Ta4As3P [C2] by HSE06+D3(BJ)-ATM (remark: doubtful: it includes the strain energy of another functional's geometry) -> ΔE$_{mix}$ vs. I41md TaAs and I41md TaP 11.77 meV per atom
orthorhombic MoNbGe$_{4}$ [Pmc2$_{1}$], neutral niobium-site vacancy (V$_{Nb}$), cell size N$_{atoms}$ = 24 by DFT-PBE -> density of states within about 0.4 eV of the Fermi energy 0.389 states/eV per atom
trigonal AgYMg [P31m], silver-site copper (Cu$_{Ag}$) (9-fold site), site fraction 1/9 by DFT-PBEsol -> density of states within about 0.4 eV of the Fermi energy 0.851 states/eV per atom
orthorhombic NiCoSi$_{2}$ (110) surface [Pmm2], slab thickness = 8.6 Å by DFT-r2SCAN (remark: doubtful: it includes the strain energy of another functional's geometry) -> specific surface energy 1.39 J/m^2
α-tin monoselenide [Pnma], sheet, 1 ML by DFT-PBEsol -> VBM depth below vacuum 4.46 eV [lab value: SnSe (orthorhombic (GeS-type, Pnma)): ionisation energy = 4.92 eV ((100) face, XPS secondary cut-off)]
orthorhombic FeMnKAs$_{2}$ [Cmme] by DFT-PBEsol -> net spin moment 0.54 μB/atom
Y2TaNbO8 [C2], neutral Y vacancy (site 1 of 2), 24-atom cell, from the pure elements by SCAN (remark: doubtful: it includes the strain energy of another functional's geometry) -> ΔE$_{f}$ 15.82 eV
rhombohedral InGaO$_{3}$ (11$\bar{2}$0) surface [R3c], slab thickness = 7.9 Å by DFT-r2SCAN -> calculated minimum direct energy gap 1.921 eV [lab value: bulk InGaO3 (β-Ga2O3 type, C2/m): band gap = 3.3 eV (approximate)]
tetragonal cesium lead bromide (100) surface [I4/mcm], slab thickness = 15.9 Å by DFT-PBE -> VBM depth below vacuum 5.42 eV [lab value: CsPbBr3 (orthorhombic perovskite, Pnma): ionisation energy = 6.53 eV (film, UPS with fitted band onset)]
trigonal AlGaCO [P3m1], aluminum-site zinc (Zn$_{Al}$), site fraction 1/9 by DFT-PBEsol -> substitution energy E$_{sub}$ 0.52 eV
monoclinic ordered In$_{0.5}$Ga$_{0.5}$Se [Pm] by HSE06+D3(BJ) (remark: doubtful: it includes the strain energy of another functional's geometry) -> ΔE$_{mix}$ vs. R3m InSe and R3m GaSe 13.08 meV per atom
InAl4P5 [R3m], (11-20) surface, 7.8 Å film by DFT-PBE -> calculated minimum direct energy gap 1.581 eV
Li3Ga2 [R-3m], (0001) surface, 4.6 Å film by DFT-PBE -> E$_{vac}$ − E$_{F}$ 2.74 eV
InN [F-43m], Pb substituting for In, 1 in 16 by MACE-MPA-0 (machine-learned potential) -> substitution energy E$_{sub}$ 1.55 eV
tetragonal molybdenum disilicide by vdW-DF-C09 -> N(E$_{F}$) 0.082 states/eV per atom
zinc telluride (110) surface, slab thickness = 13.1 Å by PBE+D3 -> calculated band gap E$_{g}$ 1.65 eV [lab value: bulk ZnTe (cubic, F-43m): band gap = 2.25 eV (300 K)]